Calculations on zinc-blende ZnTe (+2.25% [110]/[001] shear strain) with DFT-HSE06 yield a calculated smallest direct gap of 2.155 eV. Measurements on unstrained ZnTe (cubic, F-43m) find a band gap of 2.26 eV (300 K).
Calculations on Cd4PbS4Se (R3m) with SG4 yield a calculated smallest direct gap of 0.998 eV.
Calculations on orthorhombic lanthanum tantalate (-2.4% (010) biaxial strain) with DFT-r2SCAN yield a calculated smallest direct gap of 4.232 eV.
Calculations on CsInBr2 (R-3m) (+2.25% equibiaxial strain in (0001), other strain components zero) with B1WC yield a calculated smallest direct gap of 3.797 eV, an energy relative to the unstrained cell of 3.754 meV/atom and a mean in-plane stress, positive in tension of 0.704 GPa.
With PBE0, we obtain for anatase hafnium oxide (uniaxial strain ε = +2% along [001]) a calculated smallest direct gap of 7.212 eV. In experiments on unstrained HfO2 (monoclinic, P21/c), the smallest direct gap is 5.61 eV (powder, 300 K, diffuse reflectance).
Calculations on ordered Ba0.25Sr0.75O (Pm-3m) (+1% (001) biaxial strain) with HISS yield a calculated smallest direct gap of 4.487 eV, an energy relative to the unstrained cell of 2.071 meV/atom and a mean in-plane stress, positive in tension of 1.791 GPa.
Calculations on Cd2Al2Se5 (P-3m1) (in the unit cell of Mg2Al2Se5) with HSE06+D3 yield a calculated smallest direct gap of 1.527 eV.
With PBEsol+SOC, we obtain for AlBPSb (P3m1) (+1% (0001) biaxial strain) a calculated smallest direct gap of 0.864 eV.
Calculations on NaTlSeTe (I2_12_12_1) (in the unit cell of NaInSeTe) with DFT-HSE06 yield a calculated smallest direct gap of 1.466 eV.
With DFT-HSE06, we obtain for MgIn2GeN4 (Pm) a calculated smallest direct gap of 1.413 eV.
With DFT-HSE06, we obtain for zinc metasilicate ilmenite (under 2.5 GPa pressure) a calculated smallest direct gap of 6.342 eV.
Calculations on ordered In0.25Ga0.25Al0.5N (R-3m) (uniaxial strain ε = -3% along [0001]) with DFT-HSE06 yield a calculated smallest direct gap of 3.860 eV.
Calculations on NaCaAsO4 (I-4) with DFT-PBEsol yield a calculated smallest direct gap of 3.939 eV.
Calculations on BeHgZnSe3 (Imm2) (in the unit cell of BeHgZnS3) with DSH yield a calculated smallest direct gap of 2.541 eV.
With DFT-PBEsol, we obtain for NaBiHf2O6 (Imm2) ([001] axis strained by +2%, remaining dimensions unchanged) a calculated smallest direct gap of 3.421 eV.
With DD-RSH-CAM, we obtain for ordered Ba0.5Sr0.5Al2S2Se2 (C222) (under 6 GPa pressure) a calculated smallest direct gap of 4.860 eV.
Calculations on CdHg2BeTe4 (I-4) with CAM-B3LYP yield a calculated smallest direct gap of 3.463 eV.
Calculations on LaH2Br (R-3m) with HISS yield a calculated smallest direct gap of 3.982 eV.
With TM, we obtain for Cu3TaS3Te (R3m) (+2.25% [0001]/[1-100] shear strain) a calculated smallest direct gap of 1.939 eV.
Calculations on SnS2 (R-3m) with rVV10 yield a calculated smallest direct gap of 1.176 eV. Experiment gives SnS2 (CdI2 type (C6), P-3m1) a smallest direct gap of 2.88 eV (direct transition, optical absorption).
Calculations on ordered Cs0.5Rb0.5HBr2 (I422) with evGW0@r²SCAN yield a calculated smallest direct gap of 7.345 eV.
With HSE06+D3(BJ), we obtain for ordered In0.75Ga0.25Se0.5S0.5 (R3m) (under 1.5 GPa pressure) a calculated smallest direct gap of 1.538 eV.
With DFT-PBEsol, we obtain for CsVN2 (Fd-3m) a calculated smallest direct gap of 0.584 eV.
Calculations on MgZn6Te7 (R3m) with r²SCANh yield a calculated smallest direct gap of 2.381 eV.